{"compound": "Ga3AlAsSb3", "space_group": "P3m1", "method": "PBE", "cell volume per atom [A^3/atom]": 28.5}
{"compound": "silicon dioxide", "space_group": "Imma, No. 74", "experimental value": "SiO2 (P3221): volume 12.57 Å³/atom (diffraction)", "method": "non-SCC DFTB (tight binding)", "cell volume per atom [A^3/atom]": 17.9}
{"compound": "Ba2CrMnO6", "space_group": "P-3m1, No. 164", "system": "(0001) biaxial strain, ε = +1%", "method": "PBE", "D(E) averaged from about 0.2 eV below to about 0.2 eV above E_F [states/eV per atom]": 0.463, "spin polarisation in the vicinity of the Fermi level [%]": 78.63, "largest single-site spin moment (m_max) [μB]": 2.235, "E_strain [meV atom⁻¹]": 1.502, "average in-plane stress (tensile positive) [GPa]": 1.892}
{"compound": "HfMoCN", "space_group": "P3m1, No. 156", "system": "(0001) biaxial strain, ε = -3%", "method": "PET-OMat-S (machine-learned potential)", "E_strain [meV atom⁻¹]": 43.63, "average in-plane stress (tensile positive) [GPa]": -21.38}
{"compound": "VMoGe2Si2", "space_group": "F222, No. 22", "method": "PET-OMat-S (machine-learned potential)", "softest optical mode frequency at q = 0 (negative if unstable) [1/cm]": 125.1}
{"compound": "HfCuGe", "space_group": "I4/mmm, No. 139", "experimental value": "a = 3.764 Å (single crystal, single-crystal X-ray diffraction)", "method": "PBEsol", "lattice constant a [Å]": 3.743, "c-axis length [Å]": 13.36, "density [g/cm3]": 11.17, "mean nearest-neighbour distance [Å]": 2.586}
{"compound": "WMoO6", "space_group": "P4/mmm, No. 123", "method": "PET-OMat-S (machine-learned potential)", "cell volume per atom [A^3/atom]": 14.1}
{"compound": "Ca3F2Br4", "space_group": "I4/mmm, No. 139", "method": "HSE06@PBE", "theoretical E_g^dir [eV]": 5.311}
{"compound": "Ni3Ag3Bi2", "space_group": "Pm, No. 6", "method": "PBE", "cell volume per atom [A^3/atom]": 18.2}
{"compound": "Cd2SeTe", "space_group": "P-4m2, No. 115", "system": "+3% (001) biaxial strain, out-of-plane dimension fixed", "method": "Stillinger-Weber (force field)", "remark": "without LO-TO splitting", "ω_max(Γ) [1/cm]": 231}
{"compound": "AuGaCl4", "space_group": "C2/m, No. 12", "method": "PBE+D3(BJ)", "enthalpy of formation [eV/atom]": -0.69}
{"compound": "Cr2MoN3", "space_group": "P-62c, No. 190", "method": "SevenNet-l3i5 (machine-learned potential)", "enthalpy of formation [eV/atom]": -0.46}
{"compound": "Cd2SSe", "space_group": "P3m1, No. 156", "system": "ordered, space group P3m1, 17% unlike pairs", "method": "PBEsol", "theoretical E_gap [eV]": 0.58}
{"compound": "InGaAs2", "space_group": "R-3m, No. 166", "system": "+1.6% (0001) biaxial strain, out-of-plane dimension fixed", "method": "PBE+D4", "D(E) averaged from about 0.2 eV below to about 0.2 eV above E_F [states/eV per atom]": 0.560, "average Fermi velocity [10⁵ m/s]": 7.654, "E_strain [meV atom⁻¹]": 5.224, "average in-plane stress (tensile positive) [GPa]": 2.345}
{"compound": "AlBNAs", "space_group": "P-6m2, No. 187", "system": "under 4.5 GPa pressure", "method": "PBE+D3(BJ)", "softest optical mode frequency at q = 0 (negative if unstable) [1/cm]": -137.5}
{"compound": "SnSi3", "space_group": "Fmm2, No. 42", "system": "+2% [001] uniaxial strain", "method": "PET-MAD-S 1.6 (machine-learned potential)", "cell volume per atom [A^3/atom]": 25.0}
{"compound": "Fe2Pt3Ni3", "space_group": "Pmm2", "method": "PET-OMat-S (machine-learned potential)", "softest optical mode frequency at q = 0 (negative if unstable) [1/cm]": 81.23}
{"compound": "Ge2Sn3Si3", "space_group": "R3m", "method": "PBE", "electronic DOS g(E_F) [states/eV per atom]": 0.037}
{"compound": "CaGeMoO6", "space_group": "P312, No. 149", "method": "PBE", "bulk modulus K [GPa]": 103}
{"compound": "BST50", "space_group": "P4/mmm, No. 123", "system": "+1.5% [001] uniaxial strain", "method": "PET-OMAD-S (machine-learned potential)", "cell volume per atom [A^3/atom]": 12.3}
{"compound": "ZrCuHg2", "space_group": "F-43m", "system": "+3% biaxial strain in the (001) plane, other dimensions held", "method": "PET-MAD-S 1.6 (machine-learned potential)", "E_strain [meV atom⁻¹]": 21.63, "average in-plane stress (tensile positive) [GPa]": 5.735}
{"compound": "tungsten", "space_group": "Im-3m, No. 229", "experimental value": "shear modulus 160 GPa (isotropic-solid value), Young's modulus 411 GPa (fiber), C11 501 GPa (bcc, single crystal, 298 K), C12 204.37 GPa (cubic, single crystal, 297 K)", "method": "PBEsol", "D(E) averaged from about 0.2 eV below to about 0.2 eV above E_F [states/eV per atom]": 0.460, "average Fermi velocity [10⁵ m/s]": 8.226, "polycrystalline shear modulus in the Voigt-Reuss-Hill approximation [GPa]": 158.5, "E_VRH [GPa]": 408.9, "elastic constant C11 [GPa]": 547.5, "elastic constant C12 [GPa]": 212.4}
{"compound": "WGeTi", "space_group": "C2/m, No. 12", "method": "r2SCAN+SOC", "theoretical E_gap [eV]": 0.00}
{"compound": "Mg4GeSiO8", "space_group": "F-43m, No. 216", "method": "PBE", "direction-averaged optical dielectric constant": 3.217, "directionally averaged long-wavelength refractive index": 1.794, "birefringence (n_e − n_o)": 0.000}
{"compound": "CuLi2Sn", "space_group": "Fm-3m", "method": "PET-OMat-S (machine-learned potential)", "enthalpy of formation [eV/atom]": -0.20}
{"compound": "Co2Al5", "space_group": "P63/mmc", "system": "+0.8% biaxial strain in the (0001) plane", "method": "WC", "D(E) averaged from about 0.4 eV below to about 0.4 eV above E_F [states/eV per atom]": 0.276}
{"compound": "NaZn2Ge2", "space_group": "I4/mmm, No. 139", "system": "+1% [001] uniaxial strain", "method": "MACE-MPA-0 (machine-learned potential)", "remark": "without LO-TO splitting", "ω_max(Γ) [1/cm]": 223}
{"compound": "Ba2CdOsO6", "space_group": "Fm-3m, No. 225", "system": "under 3 GPa pressure", "method": "MACE-MPA-0 (machine-learned potential)", "cell volume per atom [A^3/atom]": 14.8}
{"compound": "GaAl2N3", "space_group": "Cm", "system": "Cm order with 44% unlike pairs", "method": "PET-MAD-S 1.6 (machine-learned potential)", "enthalpy of formation [eV/atom]": -1.32}
{"compound": "antimony tritelluride", "space_group": "R-3m, No. 166", "experimental value": "bulk modulus 40 GPa (equation of state with B' = 4.0)", "method": "PET-OMAD-S+D3(BJ) (machine-learned potential)", "bulk modulus K [GPa]": 48}
{"compound": "Al5P3As2", "space_group": "I-4m2, No. 119", "system": "-2.25% (110) biaxial strain, out-of-plane dimension fixed", "method": "PBEsol", "remark": "doubtful", "direction-averaged optical dielectric constant": 8.658, "directionally averaged long-wavelength refractive index": 2.942}
{"compound": "TiTa2CN2", "space_group": "P-6m2, No. 187", "method": "r2SCAN", "remark": "doubtful", "enthalpy of formation [eV/atom]": -1.10}